When ZrHfSiO6 (P2) is calculated with GGA-PBEsol (remark: doubtful), the hole effective mass (harmonic mean over directions) is 2.323 m_e.
When BaTiO3 (Pm-3m) at ambient pressure is measured, the band gap is 3.41 eV (thermal gap from high-temperature equilibrium conductivity (above 600 C), conductivity minimum vs PO2). When cubic BaTiO3 (Pm-3m) (at 6 GPa) is calculated with LDA, the calculated Eg (direct) is 1.885 eV.
When Ti2WVO8 (Cmmm) is calculated with r2SCAN+rVV10 (remark: not the ground state), the N(E) within ~0.4 eV of EF is 0.332 states/eV per atom, the spin polarization near the Fermi level is 58.08 % and the maximum local spin moment is 1.674 μB.
When Hf4AlN3 (P63/mmc) (under biaxial strain of +1.5% in the (0001) plane) is calculated with PW91, the N(E) within ~0.4 eV of EF is 0.249 states/eV per atom.
When CoNiCu2 (P3m1) (under biaxial strain of -3% in the (0001) plane, other dimensions fixed) is calculated with PET-OMat-S (machine-learned potential), the energy relative to the unstrained structure is 29.25 meV per atom and the mean in-plane normal stress in the tension-positive convention is -15.00 GPa.
We ran MACE-MPA-0 (machine-learned potential) on ScNbSn4 (I422) (under biaxial strain of +0.75% in the (110) plane) and found that its energy relative to the unstrained structure is 0.853 meV per atom and its mean in-plane normal stress in the tension-positive convention is 0.762 GPa.
We ran GGA-PBEsol on L1₀-ordered AuAg and found that its N(E) within ~0.2 eV of EF is 0.236 states/eV per atom and its average Fermi velocity is 11.69 10⁵ m/s.
When TaHfPt2Te8 (P2/m) is calculated with GGA-PBEsol, the cell volume per atom is 26.7 Å3/atom.
Measurements on LaCuOSe (P4/nmm) find a band gap of 2.8 eV (direct). When LaCuOSe (P4/nmm) is calculated with mBJ, the calculated Eg (direct) is 1.819 eV.
We ran PET-OMat-S (machine-learned potential) on In2As2AlP5 (R3m) and found that its enthalpy of formation is -0.04 eV/atom.
When WHf3Se2Te6 (P3m1) (at the lattice parameters of WMo3Se2Te6) is calculated with rev-vdW-DF2, the N(E) within ~0.4 eV of EF is 0.620 states/eV per atom.
When Ga5Al3N8 (Cm) is calculated with GGA-PBE, the cell volume per atom is 11.3 Å3/atom.
We ran GGA-PBEsol on InB3N2As2 (R3m) (at 16 GPa) and found that its relative volume change is -8.844 %.
When PbZrO3 (P4mm) is calculated with GGA-PBE, the calculated Eg is 2.23 eV.
Experiment gives unstrained Ag3AsS3 (R3c) a = 10.816, c = 8.695 Å (299 K, powder XRD). Experiment gives unstrained Ag3AsS3 (proustite, R3c) a density of 5.57 g/cm³ (pure). When Ag3AsS3 (R3c) (-3% uniaxial strain along [0001]) is calculated with GGA-PBEsol, the unit-cell parameter a is 10.74 angstrom, the c-axis lattice parameter is 8.518 angstrom, the density is 5.794 g cm⁻³, the avg. NN distance rNN is 2.353 angstrom, the d_min(As–first shell) is 2.302 angstrom and the distance from arsenic to the furthest atom in its first coordination sphere is 2.302 angstrom.
When ScGa2AlN4 (P-42m) is calculated with GGA-PBE, the cell volume per atom is 12.2 Å3/atom.
When Fe2IrNi5 (I4/mmm) (8 GPa) is calculated with optB88-vdW, the N(E) within ~0.2 eV of EF is 0.895 states/eV per atom, the spin polarization near the Fermi level is -33.34 % and the maximum local spin moment is 2.847 μB.
When Li2AgF3 (P63/mcm) is calculated with GGA-PBE (remark: without LO-TO splitting), the maximum zone-center phonon frequency (no LO-TO splitting) is 489 cm⁻¹.
We ran GGA-PBEsol on PbBi2TiO6 (R3) and found that its elastic-constant Debye temperature TD is 196.2 K.
We ran GGA-PBEsol on NiCu (C2/m) (strained +3.6% in shear between [001] and [010]) and found that its net spin moment is 0.13 μB per atom.
We ran GGA-PBEsol on Pb3HfZr2O9 (P3m1) (+3% biaxial strain in the (0001) plane) and found that its frequency of the lowest Γ-point optical mode (negative values denote imaginary frequencies) is 18.99 cm⁻¹, its relative permittivity εr (electronic contribution, averaged over directions) is 6.005, its zero-frequency electronic refractive index (directional average) is 2.450 and its refractive index difference ne − no is -0.072.
We ran revPBE on BeZnSe2 (P3m1) (+4.5% shear strain between [0001] and [11-20]) (remark: doubtful: the cell isn't fully relaxed) and found that its frequency of the lowest Γ-point optical mode (negative values denote imaginary frequencies) is 69.03 cm⁻¹.
We ran B3PW91 on Al4P2AsSb (P-42m) (uniaxial strain ε = -2.4% along [110]) and found that its calculated Eg is 1.49 eV.
In experiments on unstrained Ti4AlN3 (P63/mmc), the volume is 11.33 Å³/atom (diffraction). When 413 MAX phase Ti4AlN3 (under biaxial strain of -0.8% in the (0001) plane) is calculated with GGA-PBEsol, the cell volume per atom is 10.9 Å3/atom.
When Ag2Cu2Al (I4mm) (under biaxial strain of -1.6% in the (001) plane) is calculated with GGA-PBEsol, the N(E) within ~0.2 eV of EF is 0.264 states/eV per atom, the energy relative to the unstrained structure is 0.730 meV per atom and the mean in-plane normal stress in the tension-positive convention is -0.728 GPa.
When MgAl2CGe (P3m1) (6 GPa) is calculated with r²SCAN, the cell volume per atom is 14.4 Å3/atom.
When SiSn (P63mc) is calculated with GGA-PBE, the cell volume per atom is 27.9 Å3/atom.
When Sr2Cd4TlIn (R-3m) is calculated with PET-OMAD-S (machine-learned potential), the enthalpy of formation is -0.26 eV/atom.
We ran GGA-PBE on SnC (Cm) and found that its enthalpy of formation is 0.86 eV/atom.
When SbBN2 (P-6m2) is calculated with r2SCAN+rVV10, the N(E) within ~0.2 eV of EF is 0.462 states/eV per atom and the average Fermi velocity is 5.613 10⁵ m/s.
When Co5Cu (P-62m) (uniaxial strain ε = +2.4% along [1-100]) is calculated with GGA-PBEsol (remark: doubtful), the σ (uniaxial, tension positive) is 6.183 GPa.
We ran LDA on InGeSbTe4 (I-4m2) (remark: doubtful: it includes the strain energy of another functional's geometry) and found that its enthalpy of formation is -0.05 eV/atom.